Calculated properties

B2 AuY in Pm-3m / BLYP / atomic volume: 24 Å³/atom [measured: volume 22.54 Å³/atom (diffraction)]
Hg1 K1 Sb1 in P6₃/mmc, uniaxially strained by -4.5% along [11̄00] / PBE / atomic volume: 36 Å³/atom